Simulation summary

## sulvanite-type copper niobium sulfide
vdW-DF3-opt2 results
a-axis lattice constant: 5.457 Å
measured: a = 5.5 Å (X-ray diffraction)

## C15 YRh₂
HSE06+D3 results
a-axis lattice constant: 7.363 Å
measured: a = 7.459 Å (C15 Cu2Mg type)

## Pb7O4(BO3)Br3 in C2/c
HSE06+D3 results
formation energy: -1.3 eV atom⁻¹

## marcasite-type ruthenium diarsenide in Pnnm
SCAN results
average volume per atom: 17 Å3/atom
measured: volume 16.61 Å³/atom (diffraction)

## skutterudite cobalt triarsenide
r2SCAN0 results
calculated lowest direct bandgap: 1.44 eV
measured: band gap 0.25 eV (skutterudite, approximate)

## orthorhombic europium manganite
PBE+U results
C33: 235 GPa
C44: 73.5 GPa
C66: 87.0 GPa

## rhombohedral rubidium chlorate in R3m
vdW-DF2 results
average volume per atom: 18 Å3/atom
measured: volume 17.51 Å³/atom (diffraction)

## chalcopyrite copper thiogallate
HSEsol results
effective isotropic shear modulus μ: 39.4 GPa
tensile modulus (isotropic): 103 GPa
Poisson's ratio of a randomly oriented polycrystal: 0.307
C11: 120 GPa
C12: 71.0 GPa
C13: 73.3 GPa

## monoclinic cerous phosphate in P2₁/c
revPBE+D3 results
local spin moment on Ce: 0.94 μB

## hexagonal zirconium(III) chloride in P6₃/mcm
MACE-MPA-0 (a learned potential that was trained on PBE), at its own relaxed structure and not DFT's results
average volume per atom: 39 Å3/atom
measured: ZrCl3 (C2/m): volume 40.84 Å³/atom (diffraction)

## UO2 in Fm-3m
r2SCAN0 results
average volume per atom: 14 Å3/atom
measured: volume 13.63 Å³/atom (diffraction)

## Fe3P in I-4
RPBE results
average volume per atom: 12 Å3/atom

## TmZn in Pm-3m
rVV10 results
bulk elastic modulus: 66 GPa
measured: bulk modulus 70.7 GPa (300 K)

## YAG (yttrium aluminium garnet) in Ia-3d
LAK results
average volume per atom: 11 Å3/atom
measured: volume 10.83 Å³/atom (diffraction)

## triclinic AgPd(IO₃)₃ in P-1
RPBE results
remark: it relaxed far from the starting structure
formation energy: -0.1 eV atom⁻¹

## MnPSe3 in R-3
HSEsol results
calculated energy band gap: 2.5 eV
measured: band gap 2.29 eV (295 K, optical transmission)

## wurtzite AlN in P63mc
DFT-r2SCAN results
average volume per atom: 10 Å3/atom
measured: volume 10.43 Å³/atom (diffraction)

## hexagonal Yb₂Ni₁₂P₇ in P-6
RPBE results
local spin moment on Ni: 0.00 μB

## tetragonal anhydrous lithium hydroxide in P4/nmm
revPBE+D3 results
a-axis lattice constant: 3.540 Å
cell parameter along the c axis: 3.863 Å
measured: a = 3.549, c = 4.334 Å (tetragonal, single crystal, single-crystal neutron diffraction)

## C1b MnPtSn
DFT-r2SCAN results
cohesive energy: 4.59 eV atom⁻¹

## trirutile cobalt(II) antimonate
RPBE results
remark: in its own antiferromagnetic order
magnetic moment: 0.0 μ_B/atom

## jamesonite Pb₄FeSb₆S₁₄, at the r2SCAN-D3 optimized geometry
PBEsol+U results
remark: D3 may have made this false; on the structure from r²SCAN+D3
electronic contribution to the dielectric constant: 12.8

## chalcopyrite CuGaTe2 in I-42d
OFR2 results
a-axis lattice constant: 5.978 Å
cell parameter along the c axis: 11.928 Å
measured: a = 6.013, c = 11.93 Å (chalcopyrite, 298 K)

## rhombohedral trinickel disulphide in R32
DFT-PBEsol results
a-axis lattice constant: 5.633 Å
cell parameter along the c axis: 7.005 Å
measured: a = 5.741, c = 7.139 Å

## rhombohedral thallium arsenic selenide in R3m
DFT-r2SCAN results
calculated energy band gap: 1.0 eV
measured: band gap 1.3 eV

## orthorhombic Cs₂ZnSn₃Se₈ in P2₁2₁2₁, r2SCAN+rVV10 optimized structure
DFT-HSE06 results
remark: it relaxed far from the starting structure
calculated energy band gap: 2.0 eV
measured: band gap 2.12 eV (orthorhombic)

## BaGd2CuO5 in Pnma
revPBE results
average volume per atom: 15 Å3/atom
measured: volume 14.16 Å³/atom (diffraction)

## tetragonal BiOI in P4/nmm
B3LYP results
remark: it relaxed far from the starting structure; the highest of several in any direction
zone-center LO phonon frequency: 488 cm-1

## trigonal bismuth tellurium iodide in P3m1, r2SCAN+rVV10 optimized structure
LC-ωPBE results
calculated lowest direct bandgap: 5.51 eV
measured: BiTeI (P-3m1): band gap 0.38 eV

## orthorhombic Ba₂SmInTe₅ in Cmc2₁
HSE06, corrected for spin-orbit coupling results
remark: 4f levels left out
calculated energy band gap: 1.2 eV

## zircon-type ytterbium vanadate
PBE+U results
local spin moment on Yb: 0.81 μB

## CdCl2-type NiCl2 in R-3m, on the r2SCAN+U+rVV10 structure
r2SCAN+U+rVV10 with independent particles and G0W0's gap, where absorption reaches 1 per μm results
remark: by direct transitions alone, 0.27 eV above the indirect gap
calculated optical energy gap: 4.64 eV
measured: band gap 4.7 eV